First-principles data

* triclinic Y$_{2}$PtP$_{2}$S [P1]: r²SCAN+rVV10 E$_{form}$ -1.51 eV/atom
* monoclinic CaSn(CO$_{3}$)$_{2}$ [P2$_{1}$]: r2SCAN meta-GGA magnetic moment per atom 0.00 μB/atom
* tetragonal MgCN$_{2}$ (110) [I$\bar{4}$2d]: r²SCAN+rVV10 surface formation energy 0.62 J/m^2
* layered LiCrO$_{2}$: r²SCAN+U stabilisation energy of spiral magnetic order with respect to the lowest-energy collinear order 1.0 meV per magnetic atom, twist rate of the spin spiral 410 ° per nm, real-space periodicity of the spiral magnetic order 9 Å, canting angle from collinear alignment of the spin spiral's closest spins that rotate relative to each other 61 deg
* hexagonal Cs$_{2}$S [P6$_{3}$/mmc]: r²SCAN+rVV10 shear modulus of elasticity 4 GPa, E 11 GPa
* FeO [P21/c]: r²SCAN+U volume per atom 11.7 Å^3/atom [lab value: FeO (R-3m): volume = 10.05 Å³/atom (10 K, diffraction)]
* triclinic TaC$_{2}$O$_{6}$ [P$\bar{1}$]: r²SCAN+rVV10 volume per atom 12.9 Å^3/atom
* NbBeB [P-6m2]: r2SCAN meta-GGA volume per atom 10.1 Å^3/atom
* cubic Zr$_{3}$Ir$_{4}$Zn [Im$\bar{3}$m]: r2SCAN meta-GGA volume per atom 16.8 Å^3/atom
* tetragonal CuFeO$_{2}$ [I$\bar{4}$2d]: r²SCAN+U largest atomic magnetic moment 3.65 Bohr magnetons, saturation magnetic polarisation J$_{s}$ 0.00 T, lowest energy among non-FM spin configurations, referenced to FM -175 meV per magnetic atom [lab value: CuFeO2 (delafosite, R-3m): ordered moment = 4.4 μB (for Fe); CuFeO2 (delafossite, rhombohedral, R-3m): saturation moment per atom = 1.25 μB (powder, in a saturating field, 8 K, pulsed-field magnetization)]
* AsF5MnSr3 [R-3m]: r²SCAN+U volume per atom 18.1 Å^3/atom
* BiSnGeO5 [Pnn2]: r²SCAN+rVV10 magnetic moment per atom 0.00 μB/atom
* tetragonal Sc$_{3}$Hf$_{2}$Co$_{2}$Pd$_{4}$In$_{2}$Sb$_{3}$ [I$\bar{4}$m2], double counting: fixed, bands: pbesol, kelvin: 600: PBEsol+DMFT at 600 K with a fixed double counting, paramagnetic DMFT gap in the paramagnetic phase 0.0 eV, DMFT mass enhancement 1/Z 1.87, linear specific-heat coefficient γ (DMFT, per f.u.) 54.7 mJ/(mol K²), DMFT long-time local moment along one axis in the paramagnetic state, maximum over sites 0.80 Bohr magnetons, maximum DMFT instantaneous local moment √⟨m_z²⟩ 1.55 Bohr magnetons
* orthorhombic-I HfO2 [Pbca]: r2SCAN meta-GGA shear modulus of elasticity 124 GPa, E 317 GPa [lab value: HfO2 (P21/c): shear modulus = 109.2 GPa (powder, sonic resonance at room temperature); HfO2 (phase not stated): Young's modulus = 220 GPa]
* monoclinic Ti$_{3}$Te$_{7}$ [P2$_{1}$/m]: r²SCAN+rVV10 E$_{form}$ -0.73 eV/atom
* monoclinic WO$_{2}$ [P2$_{1}$/c]: r²SCAN+rVV10 magnetic moment per atom 0.00 μB/atom
* NbRh3Bi12 [R-3], double counting: fixed, bands: r2scan, kelvin: 600: r²SCAN+DMFT at 600 K with a fixed double counting, paramagnetic DMFT gap in the paramagnetic phase 0.0 eV, DMFT mass enhancement 1/Z 1.20, linear specific-heat coefficient γ (DMFT, per f.u.) 22.8 mJ/(mol K²), DMFT long-time local moment along one axis in the paramagnetic state, maximum over sites 0.63 Bohr magnetons, maximum DMFT instantaneous local moment √⟨m_z²⟩ 1.83 Bohr magnetons
* GaMoSbSe5 [P1]: r²SCAN+rVV10 mass density 5.74 g/cm^3, energy relative to the most stable decomposition products 39 meV/atom, cohesive energy per atom 3.72 eV/atom
* hexagonal GdFe$_{3}$Si$_{2}$ [P6/mmm]: r2SCAN meta-GGA volume per atom 14.5 Å^3/atom
* Lu2V3Ge4 [Pnma]: r2SCAN meta-GGA mass density 8.65 g/cm^3, energy relative to the most stable decomposition products -42 meV/atom, cohesive energy per atom 4.91 eV/atom, DOS(E$_{F}$) 0.33 per eV per atom
* V2SiSe5 [C2/m]: r²SCAN+rVV10 E$_{form}$ -0.78 eV/atom
* orthorhombic LuReN$_{3}$ (100) [Pnma]: r2SCAN meta-GGA surface formation energy 1.37 J/m^2
* orthorhombic In$_{2}$O [Ibam]: r2SCAN meta-GGA E$_{form}$ -0.91 eV/atom
* Ca2Al2O5 [Ima2]: r2SCAN meta-GGA mass density 3.50 g/cm^3, energy relative to the most stable decomposition products -1 meV/atom, cohesive energy per atom 6.15 eV/atom [lab value: density = 3480 kg/m³ (orthorhombic, prepared at 2500 MPa, X-ray density)]
* cubic VMnRuAl [F$\bar{4}$3m], double counting: fixed, bands: r2scan, kelvin: 600: r²SCAN+DMFT at 600 K with a fixed double counting magnetic-ion share of the DMFT DOS at the gap edge where that share is smaller (0 if gapless or if a wide band sets the gap) 0.00 %
* monoclinic La$_{2}$Co$_{2}$S$_{5}$ [C2/m]: r²SCAN+rVV10 largest atomic magnetic moment 2.21 Bohr magnetons, saturation magnetic polarisation J$_{s}$ 0.00 T, lowest energy among non-FM spin configurations, referenced to FM -110 meV per magnetic atom
* monoclinic SrBi$_{2}$SiO$_{6}$ [P2$_{1}$/c]: r2SCAN meta-GGA E$_{form}$ -2.26 eV/atom
* Nb2Si [I4/mcm], no spin: r2SCAN meta-GGA E$_{form}$ -0.63 eV/atom
* cubic Ba$_{2}$ZnTeO$_{6}$ [Fm$\bar{3}$m]: r²SCAN+rVV10 magnetic moment per atom 0.00 μB/atom
* Mn2Co4SiP [P4/mmm]: r2SCAN meta-GGA magnetic moment per atom 1.38 μB/atom
* monoclinic MoNi$_{3}$As$_{3}$ [C2/m]: r²SCAN+rVV10 E$_{form}$ -0.22 eV/atom
* Sr3MgAs2F4 [R3m]: r²SCAN+rVV10 magnetic moment per atom 0.00 μB/atom